Calculated properties

compound & symmetry & case & functional & remark & result & measured \\
\hline
ordered Sc$_{0.25}$In$_{0.5}$Al$_{0.25}$N & Cmmm & - & DFT (LDA) & without LO-TO splitting & top zone-centre optical mode 662 cm⁻¹ & - \\
rutile-type silica & - & +2% uniaxial strain along [110], other dimensions held & PET-MAD-S 1.6 (machine-learned potential) & - & strain energy 5.593 meV per atom; σ$_{uniaxial}$ (tensile > 0) 11.10 GPa & - \\
NbC (niobium carbide) & P-6m2 & - & DFT-PBEsol & - & cell volume per atom 11.3 Å³/atom & NbC (Fm-3m): volume 11.16 Å³/atom (diffraction) \\
Ta-Al compound TaAl & Pm-3m & - & DFT (r2SCAN) & doubtful & mean carrier speed at the Fermi energy 4.429 10⁵ m/s & - \\